When Ta2S5 in #12 is calculated with RPBE, the volume per atom is 32 A^3/atom.

We ran r²SCAN0 on GeZr2O6 in #5 and found that its calculated electronic band gap is 7.0 eV.

When Pb7SSe3Te3 in #8 is calculated with PBEsol, the enthalpy of formation is -0.4 eV/atom.

When SnTiSrBaO6 in #216 ((001) plane strained biaxially by -3%) is calculated with PET-MAD-S 1.6 (machine-learned potential), the volume per atom is 13 A^3/atom.

We ran GFN1-xTB (tight binding) on PbSi5C6 in #157 and found that its lowest zone-centre optic mode frequency (negative when imaginary) is 140.2 cm⁻¹.

When a sheet of Ge4SSeTe2 is calculated with GLLB-SC, the average electron effective mass is 0.32 mₑ.

We ran PBEsol on Ba3B2As4 in #19 (under biaxial strain of +2% in the (010) plane, other dimensions fixed) (remark: doubtful) and found that its average electron effective mass is 0.80 mₑ.

Experimentally, unstrained MnAs (NiAs type, P63/mmc) has an ordered moment of 2.7 μB (powder, for Mn, 293 K, magnetic form factor extrapolated to zero scattering vector, neutron diffraction). When manganese arsenide in #62 ((001) plane strained biaxially by -0.5%) is calculated with LDA, the mean density of states in a window of roughly ±0.2 eV centred on E_F is 0.565 states/eV per atom, the spin polarisation in the vicinity of the Fermi level is -21.88 % and the maximum local spin moment is 1.911 Bohr magnetons.

When SnHfCs4Cl12 in #166 ((10-10) plane strained biaxially by +1.5%) is calculated with PBEsol, the ΔE vs. the undeformed cell is 0.624 meV per atom and the direction-averaged in-plane stress σ_ip (positive for tension) is 0.295 GPa.

When Ga2TeSe in #187 is calculated with SevenNet-0+D3(BJ) (machine-learned potential), the volume per atom is 27 A^3/atom.

We ran PET-OMat-S (machine-learned potential) on AlSc5N6 in #157 and found that its enthalpy of formation is -1.7 eV/atom.

When CaF2 in Fm-3m (-3% biaxial strain in the (001) plane) is calculated with PBE+D3(BJ), the ΔE vs. the undeformed cell is 14.75 meV per atom and the direction-averaged in-plane stress σ_ip (positive for tension) is -5.929 GPa.

We ran PBE on a nanosheet of W2Se3S (biaxial strain ε_∥ = +2%) (remark: doubtful) and found that its E_vac − E_VBM is 5.4 eV.

When Al2SnCuS5 in #156 is calculated with r²SCAN+rVV10, the mean density of states in a window of roughly ±0.2 eV centred on E_F is 0.305 states/eV per atom.

We ran LDA on GeSiN2O in #8 (-0.5% axial strain in the [100] direction) and found that its average electron effective mass is 0.59 mₑ.

As measured, FeCo (Pm-3m) has a net moment of 2.42 μB/atom (at room temperature, by vibrating sample magnetometry, on an annealed powder). When B2 FeCo in #221 is calculated with r²SCAN, the net spin moment is 2.4 μB per atom.

When Al2YLaO6 in #164 is calculated with PBE, the m_h* (harmonic average over directions) is 1.744 mₑ.

When Ga2TeS in #166 (under biaxial strain of +1% in the (10-10) plane, other dimensions fixed) is calculated with PET-OMat-S (machine-learned potential), the ΔE vs. the undeformed cell is 1.483 meV per atom and the direction-averaged in-plane stress σ_ip (positive for tension) is 1.045 GPa.

When Ge2BiSbTe5 in #160 ((0001) plane strained biaxially by -0.8%) is calculated with rev-vdW-DF2, the volume per atom is 31 A^3/atom.

We ran PBE on InScYN3 in #107 ((110) plane strained biaxially by +1.5%) (remark: doubtful) and found that its m_h* (harmonic average over directions) is 0.378 mₑ.

When AlGaNAs in #156 is calculated with WC, the mean density of states in a window of roughly ±0.2 eV centred on E_F is 0.103 states/eV per atom.

When WGa3In3O12 in #146 ((0001) plane strained biaxially by +2%) is calculated with PET-OMat-S (machine-learned potential), the volume per atom is 12 A^3/atom.

When PtNi2GeSi2 in Pmm2 (at 8 GPa) is calculated with PBE, the volume per atom is 13 A^3/atom.

We ran GFN1-xTB (tight binding) on Mo4S3Se5 in #156 (remark: doubtful: it relaxed to a cell whose proportions differ from the given one's by over 8%) and found that its volume per atom is 19 A^3/atom.

We ran r²SCAN on Ta2VC3 in Immm (+2.4% biaxial strain in the (100) plane) and found that its mean density of states in a window of roughly ±0.2 eV centred on E_F is 0.435 states/eV per atom.

When SnGe2S3 in #139 is calculated with LDA (remark: without LO-TO splitting), the ω_max(Γ) is 228 cm⁻¹.

We ran PBE on NiY2Si3 in #191 and found that its cell length a is 7.946 Å and its lattice constant c is 4.054 Å.

When lead diselenite in #14 is calculated with mBJ, the m_h* (harmonic average over directions) is 1.601 mₑ.

When TiSiC2 in #156 is calculated with HSE03, the calculated E_g (direct) is 1.535 eV.

We ran TPSS on PbBi2Ca in #123 (-0.5% axial strain in the [100] direction) and found that its mean density of states in a window of roughly ±0.2 eV centred on E_F is 0.587 states/eV per atom, its average band velocity magnitude at E_F is 6.889 10⁵ m/s, its ΔE vs. the undeformed cell is 0.055 meV per atom and its tension-positive uniaxial stress is -0.081 GPa.

Experimentally, NbAs2 (C2/m) has a = 9.356, b = 3.383, c = 7.797 Å (powder X-ray diffraction, on the paper's own axes) and a density of 7.41 g/cm³ (monoclinic). We ran LDA on niobium diarsenide in #12 and found that its cell length a is 9.292 Å, its b is 3.347 Å, its lattice constant c is 7.731 Å, its crystallographic density D_x is 7.697 g/cc, its avg. NN distance r_NN is 2.584 Å and its interaxial angle β in the conventional cell is 119.4 deg.

When Sr2HfTiO6 in P4mm (+1.5% biaxial strain in the (001) plane) is calculated with MACE-MPA-0+D3(BJ) (machine-learned potential), the volume per atom is 13 A^3/atom.